DFT results

With DD-r2SCANH, we obtain for SeO2 (Pmc21, no. 26) (uniaxial [010] strain of +3%) a calculated direct gap Eg,dir of 6.792 eV. With PBEsol, we obtain for La2RuRhGe2 (P-4m2, no. 115) a volume per atom of 21.2 A^3/atom. Calculations on Zr3Se4Te2 (P-3m1) (on the lattice of Sn3Se4Te2) with r2SCAN+rVV10 yield a lowest optical phonon frequency at Γ (imaginary shown as negative) of 18.78 1/cm. With r2SCAN, we obtain for Ti4Fe (I4/m, no. 87) (remark: without LO-TO splitting) a highest phonon wavenumber at q = 0 (without LO–TO splitting) of 283 1/cm. Calculations on B4PAs2Sb (R3m, no. 160) (biaxial ε∥ = +0.5%, (11-20) plane) with GFN1-xTB (tight binding) yield a lowest optical phonon frequency at Γ (imaginary shown as negative) of 78.13 1/cm. Calculations on TaRhCu2 (I-4m2, no. 119) with MACE-MPA-0 (machine-learned potential) yield a lowest optical phonon frequency at Γ (imaginary shown as negative) of 120.5 1/cm. Calculations on WNbCSi (Pmm2) with PET-MAD-S 1.6 (machine-learned potential) (remark: without LO-TO splitting) yield a highest phonon wavenumber at q = 0 (without LO–TO splitting) of 614 1/cm. With PBEsol+DMFT, we obtain for WMoGeSi3 (P4/mmm, no. 123) a largest persistent d-electron local moment in the paramagnet of 0.000 μB, a maximum short-time (τ = 0) d-shell moment of 1.681 μB and a mass enhancement m*/m of 1.033. Calculations on Y2SbSe (P4/mmm, no. 123) with HSE06 yield an elastic constant C13 of 20.41 GPa, an elastic constant C33 of 179.4 GPa, an elastic constant C44 of 30.10 GPa, a VRH Poisson's ratio of 0.244, a polycrystalline P-wave velocity of 4.743 km s⁻¹ and a polycrystalline shear wave velocity of 2.758 km s⁻¹. Calculations on MgCu2Zn3 (P6/mmm) with HSE06 yield a density of electronic states g(E) within roughly 0.2 eV on either side of the Fermi level of 0.227 states/eV per atom. With WC, we obtain for fergusonite LaNbO4 (C2/c, no. 15) (+1.6% [001] uniaxial strain, lateral dimensions fixed) a strain energy of 2.456 meV/atom and a σ (uniaxial, tension positive) of 3.536 GPa. With r2SCAN+D3(BJ), we obtain for GaTe (R-3m) (+0.75% uniaxial strain along [11-20]) a strain energy of 0.370 meV/atom and a σ (uniaxial, tension positive) of 0.516 GPa. Calculations on SrLaCu2Sb2 (P-3m1, no. 164) with PBEsol yield a resistivity ρ at 300 K of 60.1 μΩ-cm. Calculations on LuScBiTe (P1) with r2SCAN+D3(BJ)-ATM yield a formation energy from the elements of -1.12 eV/atom. With PBEsol, we obtain for ZrSiO4 (I-4m2, no. 119) a volume per atom of 23.4 A^3/atom. Experiment gives ZrSiO4 (I41/amd) a volume of 10.97 Å³/atom (diffraction). With PBEsol, we obtain for BaO (P42/mnm, no. 136) (remark: without LO-TO splitting) a highest phonon wavenumber at q = 0 (without LO–TO splitting) of 386 1/cm. Measurements on BaO (Fm-3m) find a highest zone-centre phonon of 146 cm⁻¹ (infrared TO mode). Calculations on OsO4 (I-42m, no. 121) (at a pressure of 6 GPa) with HSE06+D3 (remark: doubtful: two programs disagree under rVV10) yield a calculated VBM–CBM gap of 4.16 eV. Calculations on RaSnCl5F (Cm, no. 8) with PBEsol (remark: doubtful) yield a hole effective mass mh* harmonically averaged over directions of 1.788 m_0. With PBEsol, we obtain for ordered In0.4Al0.6As (Imm2, no. 44) a me* of 0.07 m_0. Calculations on KNaTiWN4 (I-4, no. 82) with HSE06 yield a formation energy from the elements of -0.79 eV/atom. With r2SCAN, we obtain for delafossite AgAlO2 (R-3m, no. 166) an arithmetic mean of the Voigt and Reuss shear moduli of 64.42 GPa, a VRH Young's modulus of 172.2 GPa, an elastic constant C11 of 321.6 GPa, an elastic constant C12 of 90.67 GPa, an elastic constant C13 of 66.88 GPa and an elastic constant C33 of 510.2 GPa. With rev-vdW-DF2, we obtain for Zn3PdAg (C2/c, no. 15) (at a pressure of 5 GPa) a density of electronic states g(E) within roughly 0.2 eV on either side of the Fermi level of 0.278 states/eV per atom. Calculations on Mg3Pd6Ag2Au (C2/m, no. 12) (biaxial ε∥ = +0.8%, (001) plane) with r2SCAN+rVV10 yield a calculated VBM–CBM gap of 0.00 eV. Calculations on HgIn2SeTe3 (P1, no. 1) with B1WC yield a calculated VBM–CBM gap of 1.27 eV. Calculations on TiCr2 (Fd-3m, no. 227) with PET-OMat-S (machine-learned potential) yield a volume per atom of 13.4 A^3/atom. Experimentally, TiCr2 (P63/mmc) has a volume of 14.05 Å³/atom (diffraction). With r2SCAN, we obtain for ordered Sn0.5Ge0.25Si0.25 (Pmm2, no. 25) an a-axis length of 4.242 angstrom, a b of 4.295 angstrom, a length of lattice vector c of 6.116 angstrom, a calculated density of 5.040 g/cc, a nearest-neighbor distance averaged over all atoms of 2.558 angstrom and a minimum distance from Si to its nearest neighbors of 2.491 angstrom. Calculations on TiMoSi3C5 (P3m1) (+2% biaxial strain in the (0001) plane, other dimensions held) with PBEsol yield a density of electronic states g(E) within roughly 0.2 eV on either side of the Fermi level of 0.341 states/eV per atom, a strain energy of 13.56 meV/atom and an average of the two in-plane principal stresses (tension taken as positive) of 9.219 GPa. With HSE06, we obtain for InB4NP4 (R3m) a calculated direct gap Eg,dir of 1.631 eV and a hole effective mass mh* harmonically averaged over directions of 0.408 m_0. Calculations on MgScCu4 (F-43m, no. 216) with r2SCAN yield a formation energy from the elements of -0.23 eV/atom. Calculations on W2GaP (P4mm) with HSEsol yield a density of electronic states g(E) within roughly 0.2 eV on either side of the Fermi level of 0.216 states/eV per atom, an average vF of 3.849 10⁵ m/s, an arithmetic mean of the Voigt and Reuss shear moduli of 152.0 GPa, a VRH Young's modulus of 366.0 GPa, an elastic constant C11 of 392.3 GPa and an elastic constant C12 of 151.0 GPa. With OFR2, we obtain for MgInAlO4 (Imma, no. 74) (remark: doubtful: it includes the strain energy of another functional's geometry) a formation energy from the elements of -2.45 eV/atom. With HSE12s, we obtain for LaCu2Al3 (P6/mmm, no. 191) a lowest optical phonon frequency at Γ (imaginary shown as negative) of 114.1 1/cm.